| formula | symmetry | method | phonon-corrected volume V at 300 K from the r2SCAN meta-GGA [Å^3/atom] | experimental value |
|---|---|---|---|---|
| Zn2SiO4 | R-3, #148 | r2SCAN, at 300 K with vibrations | 12.48 | volume = 12.46 Å³/atom (diffraction) |
| LaSbSiO6 | P-31c, #163 | r2SCAN, at 300 K with vibrations | 12.73 | - |